{"formula": "Cu2ZrP2", "sg": "P-3m1", "xc": "PET-MAD-S 1.6 (machine-learned potential)", "volume [Å³/atom]": 15.4}
{"formula": "Ca2Ti2O5S", "sg": "Amm2", "xc": "PBE+U", "volume [Å³/atom]": 14.5}
{"formula": "ordered In0.5Al0.25Ga0.25N", "sg": "Pm", "xc": "GFN1-xTB (tight binding)", "volume [Å³/atom]": 14.7}
{"formula": "Ca2HgSn", "sg": "I4/mmm", "xc": "r²SCAN+D3(BJ)-ATM+SOC", "volume [Å³/atom]": 27.2}
{"formula": "ordered AlSb0.6P0.2As0.2", "sg": "P1", "xc": "PBE", "volume [Å³/atom]": 26.7}
{"formula": "fcc aluminium", "xc": "optB88-vdW", "volume [Å³/atom]": 16.7, "experiment": "volume 16.60 Å³/atom (diffraction)"}
{"formula": "ordered Al0.375Ga0.625As", "sg": "Cm", "xc": "GFN1-xTB (tight binding)", "volume [Å³/atom]": 23.1}
{"formula": "Ag3Ir", "sg": "Pm-3m", "xc": "PBE", "volume [Å³/atom]": 16.8}
{"formula": "PbSbAsO6", "sg": "P312", "xc": "MACE-MPA-0 (machine-learned potential)", "volume [Å³/atom]": 14.3}
{"formula": "AgSb3", "sg": "Pm-3m", "xc": "PBE", "volume [Å³/atom]": 25.7}
{"formula": "3R-MoSSe", "xc": "PET-OMAD-S+D3(BJ) (machine-learned potential)", "volume [Å³/atom]": 17.3}
{"formula": "DyAlO3", "sg": "R-3c", "xc": "MACE-MPA-0 (machine-learned potential)", "volume [Å³/atom]": 10.3}
{"formula": "TiWTa4Al18", "sg": "Cmmm", "xc": "EAM (force field)", "volume [Å³/atom]": 17.3}
{"formula": "HgZn4SeS2Te2", "sg": "R3m", "xc": "PET-OMAD-S (machine-learned potential)", "volume [Å³/atom]": 24.2}
{"formula": "hcp Li", "sg": "P63/mmc", "xc": "MEAM (force field)", "volume [Å³/atom]": 21.3, "experiment": "volume 21.34 Å³/atom (78 K, diffraction)"}
{"formula": "iron diantimonide", "sg": "Pnnm", "xc": "PET-OMAD-S (machine-learned potential)", "volume [Å³/atom]": 19.3, "experiment": "volume 20.32 Å³/atom (diffraction)"}
{"formula": "Ru2CoNi3Al6", "sg": "Cmmm", "xc": "PBE", "volume [Å³/atom]": 12.5}
{"formula": "In2GaScN4", "sg": "I-4", "xc": "r²SCAN+D3(BJ)", "volume [Å³/atom]": 14.0}
{"formula": "AuAlGa", "sg": "F-43m", "xc": "r2SCAN", "volume [Å³/atom]": 18.2}
{"formula": "PtNiCuAl2", "sg": "P3m1", "xc": "EAM (force field)", "volume [Å³/atom]": 14.6}
{"formula": "ordered ZnSe0.25Te0.625S0.125", "sg": "Pm", "xc": "PET-MAD-S 1.6 (machine-learned potential)", "volume [Å³/atom]": 25.8}
{"formula": "ScAl2In3N6", "sg": "C2/m", "xc": "PET-MAD-S 1.6 (machine-learned potential)", "volume [Å³/atom]": 10.9}
{"formula": "FeB-type titanium monosilicide", "xc": "PBE", "volume [Å³/atom]": 14.9}
{"formula": "hexagonal vanadium diboride", "xc": "r2SCAN", "volume [Å³/atom]": 7.8, "experiment": "volume 7.93 Å³/atom (295 K, diffraction)"}
{"formula": "theta-CuGa2", "sg": "P4/mmm", "xc": "PET-OMat-S (machine-learned potential)", "volume [Å³/atom]": 15.8, "experiment": "volume 15.59 Å³/atom (diffraction)"}
{"formula": "LuOs2", "sg": "P63/mmc", "xc": "PBEsol", "volume [Å³/atom]": 17.0}
{"formula": "W2Mo", "sg": "Fmmm", "xc": "PBEsol", "volume [Å³/atom]": 15.6}
{"formula": "ordered Mg2Si0.25Ge0.75", "sg": "Pm-3m", "xc": "r2SCAN", "volume [Å³/atom]": 21.4}
{"formula": "In3NAsSb", "sg": "Cm", "xc": "PBEsol", "volume [Å³/atom]": 24.9}
{"formula": "zinc-blende zirconium monocarbide", "xc": "PET-OMAD-S (machine-learned potential)", "volume [Å³/atom]": 16.1, "experiment": "ZrC (Fm-3m): volume 12.98 Å³/atom (298 K, diffraction)"}
{"formula": "Zn5CdS2Se4", "sg": "R3", "xc": "r2SCAN", "volume [Å³/atom]": 22.6}
{"formula": "lithium metathioborate", "sg": "I-42d", "xc": "PBE", "volume [Å³/atom]": 14.9}